Computed values

1. AuSbPCl [P3m1]: PBE+D3(BJ) volume per atom 24 Å3/atom
2. In [R-3m]: DFT-PBEsol volume per atom 26 Å3/atom [experiment: In (I4/mmm): volume 25.49 Å³/atom (diffraction)]
3. body-centered cubic Na: DFT-PBEsol elastic stiffness constant C44 6.37 GPa, Poisson's ratio (Voigt–Reuss–Hill average) 0.341 [experiment: C44 4.34 GPa (bcc, single crystal, 299 K), Poisson's ratio 0.32 (bcc, polycrystal, derived from measured elastic moduli)]
4. Al4MgO8Zn [F-43m], under biaxial strain of +0.75% in the (001) plane: DFT-PBE m_e* 0.35 mₑ
5. VW2Si6 [C2/m]: TPSS calculated energy gap 0.0 eV
6. O6TeW [Pmma]: DFT-PBEsol crystallographic density D_x 6.219 g/cc, mean distance to the closest neighbouring atom 1.894 Å, a 5.358 Å, b-axis lattice constant 3.791 Å, c-axis lattice parameter 10.71 Å, average distance from the Te site to its 6 nearest neighbors 1.896 Å
7. Ba4BiSb [I4mm]: AM05 density of states within about 0.2 eV of the Fermi energy 0.517 states/eV per atom
8. L10 CoPt: DFT-PBE aggregate compressional wave velocity V_P 4.825 km s⁻¹, shear sound speed (polycrystalline) 2.638 km s⁻¹, Θ_D (elastic) 368.0 K
9. monoclinic Li2O3Zr, under biaxial strain of -1.5% in the (001) plane: DFT-PBE (remark: doubtful) harmonic mean of the directional hole effective masses 1.474 mₑ
10. Nb2CN [C2/m], +1.5% uniaxial strain along [100]: DFT-r2SCAN maximum distance from N to its first-shell neighbors 2.364 Å, average transverse strain -0.319 %
11. alpha-quartz SiO2 [P3221], -2% biaxial strain in the (0001) plane: non-SCC DFTB (tight binding) strain energy E_s 2.451 meV per atom, average in-plane stress (tensile positive) -1.667 GPa
12. InB2As3 [P-6m2]: DFT (LDA) density of states within about 0.4 eV of the Fermi energy 0.301 states/eV per atom
13. AlAsBSb [R3m], under biaxial strain of +1.5% in the (0001) plane: DFT-r2SCAN a 3.928 Å, c-axis lattice parameter 19.54 Å, crystallographic density D_x 4.473 g/cc, mean distance to the closest neighbouring atom 2.339 Å, shortest B–neighbor distance in the first coordination shell 2.276 Å, maximum distance from B to its first-shell neighbors 2.351 Å
14. Mg3O4Zn [Pm-3m], at a pressure of 10 GPa: DFT (LDA) ε(0) 11
15. GeO6Si2 [C2]: GW (G₀W₀@PBE) calculated energy gap 7.8 eV
16. Ga5Pb3 [C222]: DFT-PBEsol density of states within about 0.2 eV of the Fermi energy 0.421 states/eV per atom
17. rutile F2Mn: AM05 (remark: not the ground state) net magnetization 1.7 Bohr magnetons per atom
18. AlBi2O6Sc [R3]: SevenNet-l3i5 (machine-learned potential) volume per atom 13 Å3/atom
19. GeIrNiSi [P4mm]: SevenNet-0 (machine-learned potential) (remark: without LO-TO splitting) highest optical phonon frequency at Γ 264 cm-1
20. CSZr [C2/m], under biaxial strain of -2% in the (001) plane: DFT-PBE maximum distance from Zr to its first-shell neighbors 2.723 Å, strain perpendicular to the (001) plane 1.461 %
21. Fe3GaSc2 [P63/mmc]: PET-OMat-S (machine-learned potential) K_0 94 GPa
22. Ge2O6TiZr [Fm-3m]: DFT-PBEsol m_e* 0.27 mₑ
23. Al2LaO6Y [P4/mmm], at a pressure of 10 GPa: PW91 calculated energy gap 3.2 eV
24. Cl3NiRb [P63/mmc], under biaxial strain of -2.25% in the (0001) plane: DFT-r2SCAN net magnetization 0.4 Bohr magnetons per atom
25. wurtzite AlP: DFT-r2SCAN volume per atom 20 Å3/atom
26. RbSnF3 [Pm-3m]: DFT-PBEsol heat of formation -2.4 eV per atom
27. Al2Ga2N5Y [Cm]: PET-OMAD-S+D3(BJ) (machine-learned potential) volume per atom 10 Å3/atom
28. Li4NbO8Zn3 [R-3m]: SevenNet-l3i5 (machine-learned potential) volume per atom 10 Å3/atom
29. Fe3In8Ni2 [I-42m]: DFT-PBE volume per atom 19 Å3/atom
30. Si7Sn [P-43m]: DFT (LDA) volume per atom 21 Å3/atom
31. C2SiTi [R3m]: LDA (VWN) calculated energy gap 1.2 eV
32. LuYAl2O6 [P4/mmm], on the lattice of LaYAl2O6: DFT-PBE calculated minimum direct band gap 3.594 eV